At the DFT-HSE06 level, AgCl (space group Pm-3m) shows a theoretical E_g (direct) of 3.58 eV. Experimentally, AgCl (Fm-3m) has a smallest direct gap of 5.1 eV (roughly, at an unstated temperature, from the absorption edge).

At the DFT-r2SCAN level, Cu4 Mg1 Yb1 (space group F-43m, No. 216) shows a density of 8.25 g/cm³, a decomposition energy ΔE_d (compound minus competing phases) of -24 meV atom⁻¹, a cohesion energy of 3.41 eV/atom and a DOS(E_F) of 0.75 per eV per atom.

According to DFT-r2SCAN, Ca2 Ce1 Si5 (space group Amm2, No. 38) has a magnetic moment of 0.00 Bohr magnetons per atom.

According to r2SCAN, of the electrons alone, at long wavelengths, F6 K1 V1 (space group R-3, No. 148) has a birefringence Δn of 0.019 and a refractive index n of 1.577.

At the DFT-r2SCAN level, Ca1 F6 Tl4 (space group R-3, No. 148) shows a total (electronic + ionic) dielectric constant of 15.8.

According to DFT-r2SCAN, Ir1 Si1 Th1 (space group P4/nmm, No. 129) has a largest site-resolved magnetic moment of 0.30 Bohr magnetons, a magnetization of 0.18 T, a magnitude of the spin polarisation P at the Fermi energy of 5 % and a min(E_non-FM) − E_FM of 14 meV per magnetic atom.

At the DFT-r2SCAN level, ordered In0.5Al0.5WO4 (space group P-3m1, No. 164) shows a magnetic moment of 0.00 Bohr magnetons per atom.

At the rev-vdW-DF2 level, Cl2 Th1 (space group R-3m, No. 166) shows a magnetic moment of 0.00 Bohr magnetons per atom.

At the isotropic Eliashberg theory in PBEsol level, Ag1 H2 Pd2 (space group I4/mmm, No. 139) shows a superconducting transition temperature from isotropic Eliashberg theory of 4.0 K.

According to DFT-r2SCAN, Bi1 Na1 (space group P4/mmm, No. 123) has an energy width ΔE of the transparent range above the lowest plasmon resonance of 0.28 eV, a bandwidth of hyperbolic dispersion of 2.09 eV, a CIE 1976 a,b chroma of 1, a CIELAB lightness of 88, a red–green coordinate a* of 0.00 and a b* of -1.

At the DFT-HSE06 level, ZnBe4S5 (space group I-4) shows a heat of formation of -1.14 eV/atom.

At the DFT-HSE06 level, SmSI-type HfNCl shows a theoretical E_g (direct) of 3.64 eV. In experiments on it, the smallest direct gap is 4.0 eV (powder, optical spectroscopy).

At the derived from G₀W₀@r2SCAN level, Ba1 Ga1 H1 Sn1 (space group P3m1, No. 156) shows a bandgap calculated with G0W0 of 0.79 eV.

According to DFT-r2SCAN, Ge1 O3 Zr1 (space group R-3, No. 148) has an electron effective mass m* of 1.44 m_e.

According to DFT-r2SCAN, Cu3 Te12 Zr5 (space group P-3m1, No. 164) has a magnetic moment of 0.00 Bohr magnetons per atom.

According to DFT-HSE06, Cd8 O11 Rb6 (space group C2/c, No. 15) has a theoretical E_g (direct) of 2.11 eV.